At the DFT-r2SCAN level, MgH2 (I41/amd) shows a mean atomic volume of 11.2 Å³/atom. As measured, MgH2 (P42/mnm) has a volume of 10.27 Å³/atom (diffraction).

According to DFT-r2SCAN, KLiV2O6 (Fdd2) has a mean atomic volume of 18.7 Å³/atom.

According to r2SCAN+U, Ni3 O6 Sb1 (#1) has a mean atomic volume of 10.3 Å³/atom.

According to DFT-PBE, RbGd2F7 (C2/m) has a mean atomic volume of 18.5 Å³/atom.

At the rev-vdW-DF2 level, cesium hexaiodoplatinate(IV) (Cs<sub>2</sub>PtI<sub>6</sub>) (#225) shows a mean atomic volume of 40.4 Å³/atom. When Cs2PtI6 (Fm-3m) is measured, the volume is 38.59 Å³/atom (diffraction).

According to r2SCAN+D4, (C<sub>12</sub>H<sub>8</sub>Cl)Cl (#2) has a mean atomic volume of 10.7 Å³/atom. In experiments on it, the volume is 10.75 Å³/atom (125 K, diffraction).

According to r2SCAN+rVV10, Ba2 Bi1 Eu1 O6 (#225) has a mean atomic volume of 16.2 Å³/atom.

According to DFT-r2SCAN, Ba1 Hf2 O5 (#140) has a mean atomic volume of 13.6 Å³/atom.

According to DFT-HSE06, Ca2 O6 Ta1 Y1 (#14) has a mean atomic volume of 13.1 Å³/atom.

According to r2SCAN+rVV10, Au2 Cl4 Pd1 (#2) has a mean atomic volume of 23.2 Å³/atom.

At the DFT-HSE06 level, Cl1 Hg1 O2 Tl1 (#12) shows a mean atomic volume of 18.5 Å³/atom.

At the DFT-r2SCAN level, Be2 La1 Ru3 (#191) shows a mean atomic volume of 15.3 Å³/atom.

At the DFT-r2SCAN level, Bi1 K5 O5 (#12) shows a mean atomic volume of 18.8 Å³/atom.

At the DFT-r2SCAN level, Na3Fe4Sb4 (I4mm) shows a mean atomic volume of 23.9 Å³/atom.

According to r2SCAN+rVV10, Cs2 Cu2 Hf1 Te4 (#21) has a mean atomic volume of 32.9 Å³/atom.

At the DFT-r2SCAN level, plumbous oxide (PbO) (#129) shows a mean atomic volume of 21.2 Å³/atom. Measurements on it find a volume of 19.65 Å³/atom (30 K, diffraction).

At the r2SCAN+U level, Co1 Lu2 O6 Rh1 (#14) shows a mean atomic volume of 10.5 Å³/atom.

According to DFT-PBE, Au1 Ba1 Sn1 (#189) has a mean atomic volume of 30.3 Å³/atom.

According to r2SCAN+rVV10, Ba1 Be1 H4 O4 (#2) has a mean atomic volume of 9.7 Å³/atom.

According to DFT-HSE06, α-BaHf(PO<sub>4</sub>)<sub>2</sub> has a mean atomic volume of 15.1 Å³/atom.

According to DFT-r2SCAN, H1 O4 Tb3 (#187) has a mean atomic volume of 13.7 Å³/atom.

At the r2SCAN+rVV10 level, RbLaHf2O6 (Amm2) (no spin) shows a mean atomic volume of 13.9 Å³/atom.

According to DFT-r2SCAN, Ir1 Mn1 Ru1 Sb1 (#216) has a mean atomic volume of 15.3 Å³/atom.

According to r2SCAN+U, erbium nickelate perovskite (#14) has a mean atomic volume of 10.4 Å³/atom. Experiment gives ErNiO3 (P21/c) a volume of 10.52 Å³/atom (diffraction).

At the DFT-r2SCAN level, Hf1 P1 Sc8 (#194) shows a mean atomic volume of 23.9 Å³/atom.

According to r2SCAN+rVV10, Al1 Ba1 Li1 Sb2 (#119) has a mean atomic volume of 27.7 Å³/atom.

At the DFT-r2SCAN level, tungsten aluminium boride (WAlB) (#63) shows a mean atomic volume of 11.5 Å³/atom.

According to DFT-r2SCAN, hexavanadium tridecaoxide (V<sub>6</sub>O<sub>13</sub>) (#12) has a mean atomic volume of 12.9 Å³/atom. Measurements on it find a volume of 11.49 Å³/atom (diffraction).

According to DFT-r2SCAN, AgSe5 (C2) has a mean atomic volume of 27.8 Å³/atom.

At the r2SCAN+rVV10 level, Cl1 F1 O3 Si2 (#7) shows a mean atomic volume of 17.3 Å³/atom.

According to DFT-r2SCAN, potassium molybdate(VI) (K<sub>2</sub>MoO<sub>4</sub>) (#227) has a mean atomic volume of 17.4 Å³/atom. Experiment gives K2MoO4 (C2/m) a volume of 18.21 Å³/atom (diffraction).

At the DFT-r2SCAN level, Li1 Na1 O6 Te1 Th1 (#4) shows a mean atomic volume of 12.3 Å³/atom.